DFT results

* Mo₃Al₈ (C2/m): DFT (r2SCAN) lattice constant a 9.174 Å, b-axis lattice constant 3.632 Å, c 10.03 Å, mass density 5.099 g/cm^3, average distance from each atom to its closest neighbor 2.619 Å, ∠(a, c) of the conventional cell 100.9 deg [experimental value: density = 5.049 g/cm³ (monoclinic, phase stable above 1403 K, X-ray)]
* Fe3P (I-4): DFT (PBEsol) cell volume per atom 11 Å3/atom
* NaCl-type ytterbium(II) selenide: DFT (PBEsol) (remark: doubtful) cell volume per atom 24 Å3/atom [experimental value: volume = 26.09 Å³/atom (diffraction)]
* CaSrNF (R3m), +0.5% (0001) biaxial strain: vdW-DF-cx cell volume per atom 17 Å3/atom